First-principles data

We ran PBEsol on Si substituting for Al (next to 3 As and 1 P) in Al$_6$PAs$_5$ (space group C222, No. 21) (1/12 substitution) and found that its calculated largest eigenvalue gap in the neighborhood of the Fermi level is 1.126 eV and its calculated energy separation between the highest filled and lowest empty states is 0.000 eV.
We ran HSE06 on Fe substituting for W in tetragonal tungstia (space group P4/ncc, No. 130) (1/8 substitution) (remark: doubtful: the cell isn't fully relaxed) and found that its calculated largest eigenvalue gap in the neighborhood of the Fermi level is 0.978 eV, its calculated energy separation between the highest filled and lowest empty states is 0.000 eV, its total spin magnetic moment of the cell is 4 Bohr magnetons and its maximum spin magnetic moment on a single atom is 2.024 Bohr magnetons. As measured, undoped WO3 (phase not stated) has a band gap of 2.8 eV (indirect, approximate).
We ran PBEsol0+SOC on S substituting for O (next to 1 Cu and 2 Ta) in TaCuO$_3$ (space group C2/m, No. 12) (x_S = 8.33%) and found that its calculated largest eigenvalue gap in the neighborhood of the Fermi level is 3.301 eV and its calculated energy separation between the highest filled and lowest empty states is 3.301 eV. As measured, undoped TaCuO3 (R-3c) has a band gap of 2.23 eV (powder, diffuse reflectance).
When SiN$_2$ (space group Pa$\bar{3}$, No. 205) is calculated with DSH, the calculated largest eigenvalue gap in the neighborhood of the Fermi level is 7.495 eV and the calculated energy separation between the highest filled and lowest empty states is 7.495 eV.
We ran GW (G0W0 from r2SCAN) on Ca substituting for Sr (9-fold site) in BaSi2-type strontium digermanide (1/8 substitution) and found that its calculated largest eigenvalue gap in the neighborhood of the Fermi level is 0.897 eV and its calculated energy separation between the highest filled and lowest empty states is 0.897 eV.
When a neutral Sc antisite on the In site (site 3 of 4) in In$_7$ScN$_8$ (space group C2/m, No. 12) (simulation box of 32 atoms) is calculated with HSE06, the calculated largest eigenvalue gap in the neighborhood of the Fermi level is 1.380 eV and the calculated energy separation between the highest filled and lowest empty states is 1.380 eV.
We ran HSE06 on H$_4$FeO$_2$Br$_2$ (space group C2/m, No. 12) (remark: doubtful) and found that its calculated largest eigenvalue gap in the neighborhood of the Fermi level is 3.404 eV.
We ran HSE06 on a two-dimensional crystal of Ge$_2$Bi$_2$Se$_5$ and found that its calculated largest eigenvalue gap in the neighborhood of the Fermi level is 1.095 eV and its calculated energy separation between the highest filled and lowest empty states is 1.095 eV.
We ran HSE06 on Cr substituting for P in Ag$_3$PSe$_4$ (space group Pmn2$_1$, No. 31) (1/4 substitution) and found that its calculated largest eigenvalue gap in the neighborhood of the Fermi level is 0.799 eV, its calculated energy separation between the highest filled and lowest empty states is 0.042 eV, its total spin magnetic moment of the cell is 1 Bohr magnetons and its maximum spin magnetic moment on a single atom is 2.549 Bohr magnetons.
When zinc fluorotitanate (space group P$\bar{3}$1c, No. 163) is calculated with DD-r2SCANH, the calculated largest eigenvalue gap in the neighborhood of the Fermi level is 9.445 eV and the calculated energy separation between the highest filled and lowest empty states is 9.445 eV.
We ran OFR2 on AlInCu$_2$SSe$_3$ (space group P1, No. 1) and found that its calculated largest eigenvalue gap in the neighborhood of the Fermi level is 0.518 eV and its calculated energy separation between the highest filled and lowest empty states is 0.518 eV.
We ran HSE06 on Ru substituting for Bi (6-fold site) in dibismuth tetroxide (space group P$\bar{1}$, No. 2) (1/12 substitution) and found that its calculated largest eigenvalue gap in the neighborhood of the Fermi level is 1.794 eV, its calculated energy separation between the highest filled and lowest empty states is 1.794 eV, its total spin magnetic moment of the cell is 3 Bohr magnetons and its maximum spin magnetic moment on a single atom is 1.806 Bohr magnetons. Measurements on undoped BiO2 (monoclinic, C2/c) find an optical gap of 2.0 eV (powder, UV-Vis diffuse reflectance).
We ran RS-DDH on a neutral O vacancy defect (site 4 of 6) in Ta$_3$LaO$_9$ (space group Pnma, No. 62) (simulation box of 52 atoms) and found that its calculated largest eigenvalue gap in the neighborhood of the Fermi level is 3.104 eV and its calculated energy separation between the highest filled and lowest empty states is 1.256 eV. Measurements on undoped Ta3LaO9 (perovskite) find a band gap of 3.87 eV.
We ran DD-r2SCANH on S substituting for O in TlKO$_2$ (space group R$\bar{3}$m, No. 166) (1/26 substitution) and found that its calculated largest eigenvalue gap in the neighborhood of the Fermi level is 2.763 eV and its calculated energy separation between the highest filled and lowest empty states is 2.763 eV.
We ran PBEsol on Fe substituting for Ge (site 3 of 3) in CaGeO3 wollastonite (space group P-1) (1 in 6) and found that its calculated largest eigenvalue gap in the neighborhood of the Fermi level is 0.774 eV and its calculated energy separation between the highest filled and lowest empty states is 0.774 eV.
We ran HSE06 on CsSrBi (space group P4/nmm) and found that its calculated largest eigenvalue gap in the neighborhood of the Fermi level is 1.379 eV and its calculated energy separation between the highest filled and lowest empty states is 1.379 eV.
We ran HSE06 on Zn$_3$Hg$_3$S$_4$Se$_2$ (space group Cm, No. 8) and found that its calculated largest eigenvalue gap in the neighborhood of the Fermi level is 1.196 eV and its calculated energy separation between the highest filled and lowest empty states is 1.196 eV.
We ran AM05 on Al$_6$NP$_4$As (space group Pm, No. 6) and found that its calculated largest eigenvalue gap in the neighborhood of the Fermi level is 0.214 eV and its calculated energy separation between the highest filled and lowest empty states is 0.214 eV.
When iron trigallide (space group P4$_2$/mnm, No. 136) is calculated with EV93, the calculated largest eigenvalue gap in the neighborhood of the Fermi level is 0.489 eV and the calculated energy separation between the highest filled and lowest empty states is 0.489 eV.
When Rh2O3(II)-type aluminum(III) oxide is calculated with HSE06, the calculated largest eigenvalue gap in the neighborhood of the Fermi level is 7.409 eV and the calculated energy separation between the highest filled and lowest empty states is 7.409 eV. As measured, Al2O3 (phase not stated) has a band gap of 8.85 eV (perpendicular orientation).
When a neutral Sr self-interstitial in NaCl-type strontium monosulfide (simulation box of 32 atoms) is calculated with MS0, the calculated largest eigenvalue gap in the neighborhood of the Fermi level is 3.143 eV and the calculated energy separation between the highest filled and lowest empty states is 0.000 eV. In the lab, undoped SrS (face-centred cubic, Fm-3m) shows a band gap of 4.3 eV.
When a neutral Al-on-P antisite (site 4 of 6) in AlB2P3 (space group P3m1) (36-atom cell) is calculated with HSE06, the calculated largest eigenvalue gap in the neighborhood of the Fermi level is 0.458 eV and the calculated energy separation between the highest filled and lowest empty states is 0.458 eV.
When a two-dimensional crystal of Ga$_5$InTeSe$_5$ is calculated with HISS, the calculated largest eigenvalue gap in the neighborhood of the Fermi level is 2.914 eV and the calculated energy separation between the highest filled and lowest empty states is 2.914 eV.
When NbLa$_3$O$_7$ (space group C222$_1$, No. 20) is calculated with r2SCAN+D3(BJ), the calculated largest eigenvalue gap in the neighborhood of the Fermi level is 3.468 eV and the calculated energy separation between the highest filled and lowest empty states is 3.468 eV. Measurements on NbLa3O7 (phase not stated) find a band gap of 3.9 eV (powder).